Calculated properties

When Cd3F2Br4 (I4/mmm) is calculated with HSE06@PBE, the calculated smallest direct gap is 2.993 eV.

We ran PBEsol+D3(BJ) on SnSSe (C2/m) and found that its calculated smallest direct gap is 0.952 eV.

As measured, bulk WMoSe4 (alloy, P63/mmc) has a smallest direct gap of 1.6 eV (80 K, reflectance). We ran LDA on an isolated sheet of WMoSe4 (Pm) (1L nanosheet) and found that its calculated smallest direct gap is 1.510 eV.

We ran GGA-PBEsol on the (010) surface of Pb2O3 (Cmcm) (16.6 Å film) and found that its calculated smallest direct gap is 1.241 eV.

As measured, SnSe (Pnma) has a smallest direct gap of 1.2 eV (orthorhombic, 300 K). When α-SnSe (Pnma) is calculated with LDA, the calculated smallest direct gap is 0.797 eV.

We ran GGA-PBE on Te5Se(100) surface (C2) (film 5.8 angstroms in thickness) and found that its calculated smallest direct gap is 0.588 eV.

When Sc3InAlN5(010) surface (Imm2) (film 9.0 angstroms in thickness) is calculated with HSE, the calculated smallest direct gap is 2.094 eV.

We ran PBE0@PBE on SnGeO4(100) surface (Cmmm) (film 13.1 angstroms in thickness) and found that its calculated smallest direct gap is 2.849 eV.

As measured, GaAl3O6 (alloy, R-3c) has a band gap of 7.88 eV (film, XPS energy-loss onset). We ran PBE0@PBE on the (11-20) surface of GaAl3O6 (R-3) (7.3 Å film) and found that its calculated smallest direct gap is 5.570 eV.

In the lab, MgZnO2 (alloy, P63mc) shows a band gap of 4.5 eV (film). We ran HSE06@PBE on the (010) surface of MgZnO2 (C2/m) (4.6 Å film) (remark: doubtful: the step to a band edge, which was taken from another method's bands, may not hold here) and found that its calculated smallest direct gap is 1.831 eV.

Experiment gives SnO2 (P42/mnm) a band gap of 3.6 eV (n-type). When the (100) facet of cassiterite (SnO2) (film 9.7 angstroms in thickness) is calculated with PBE+D3(BJ), the calculated smallest direct gap is 1.322 eV.

We ran HSE06@PBE on Ga2AlP2As(11-20) surface (P3m1) (film 5.9 angstroms in thickness) and found that its calculated smallest direct gap is 1.231 eV.

When bulk TeO2 (alpha-TeO2 (paratellurite), P41212) is measured, the smallest direct gap is 3.79 eV (powder, diffuse reflectance spectroscopy). We ran r²SCAN on alpha-TeO2(001) surface (P41212) (film 9.3 angstroms in thickness) and found that its calculated smallest direct gap is 2.901 eV.

When CdZn2Te3 (P3m1) is calculated with HSE06@PBE, the calculated smallest direct gap is 1.469 eV.

When an isolated sheet of Bi2Sb2SeTe5 (C2/m) (1L nanosheet) is calculated with HSE06@PBE, the calculated smallest direct gap is 1.363 eV.

Experimentally, bulk Ga2O3 (α (corundum), R-3c) has a smallest direct gap of 5.3 eV. When alpha-Ga2O3(0001) surface (film 11.2 angstroms in thickness) is calculated with HSE06@PBE, the calculated smallest direct gap is 4.563 eV.